{"compound": "beta-tellurium(VI) oxide", "system": "uniaxially strained by +1.6% along [0001]", "method": "r²SCAN", "lattice constant a [Å]": 4.902, "lattice parameter c [Å]": 13.27, "crystal density [g/cc]": 6.336, "mean nearest-neighbour (NN) spacing [Å]": 1.917, "shortest bond length from Te to its first coordination sphere [Å]": 1.917, "longest Te–neighbour distance in the first coordination sphere [Å]": 1.917, "lab value": "unstrained TeO3 (R-3c): a = 4.908, c = 13.061 Å (diffraction), density = 5.07 g/cm³"}
{"compound": "ordered MgHf0.5Ti0.5N2", "space_group": "P2/m", "system": "uniaxially strained by +0.5% along [001]", "method": "r²SCAN", "mean atomic volume [Å³ per atom]": 11}